First-principles data

According to PET-OMat-S (machine-learned potential), Mg3BN3 (space group P63/m) has an atomic volume of 10 A^3/atom. When Mg3BN3 (P63/mmc) is measured, the volume is 12.46 Å³/atom (diffraction).

At the HSE06 level, BaSb2P (space group C2/m) shows a computed Eg of 0.3 eV.

At the PBEsol level, the (110) facet of LaPdGa4 (space group Cmcm, no. 63) (8.3 Å thick film) shows a surface energy of 1.2 J/m².

According to PBEsol, the (11-20) facet of Zr2CS MAX phase (6.8 Å thick film) has a surface energy of 2.5 J/m².

At the PBEsol level, the (010) facet of Ti3B4 (space group Immm, no. 71) (8.1 Å thick film) shows a surface energy of 3.9 J/m².

At the r2SCAN+SOC level, a Zn substitutional on Ga in Ir7Ga (space group Fm-3m, no. 225) (1/4 substitution) shows a substitution energy of 0.3 eV.

According to HSE06, NiCu5 (space group Amm2) has an average DOS within approximately ±0.4 eV of the Fermi level of 0.284 states/eV per atom.

According to BEEF-vdW, Nb2PtAl3 (space group P6_3/mmc, no. 194) (remark: doubtful: it includes the strain energy of another functional's geometry) has a formation energy of -0.7 eV/atom.

According to BEEF-vdW, anti-ThCr2Si2-type La2BiO2 has an average DOS within approximately ±0.4 eV of the Fermi level of 0.180 states/eV per atom.

At the PBEsol level, a neutral N vacancy defect (next to 2 Hf, 1 Ti and 3 Zr) in HfZr2TiN4 (space group I-4m2, no. 119) (32-atom simulation cell) shows an average DOS within approximately ±0.4 eV of the Fermi level of 0.381 states/eV per atom.

According to WC, the (110) facet of Zr2ZnIn (space group Pmmm, no. 47) (7.4 Å thick film) has a surface energy of 1.7 J/m².

According to PBEsol, the (001) facet of FeCr2S4 (space group C2/m, no. 12) (15.3 Å thick film) (remark: doubtful) has an average DOS within approximately ±0.2 eV of the Fermi level of 0.645 states/eV per atom, a spin polarisation of the electronic states near the Fermi level of 8.98 % and a max. atomic spin moment ms of 2.529 μ_B.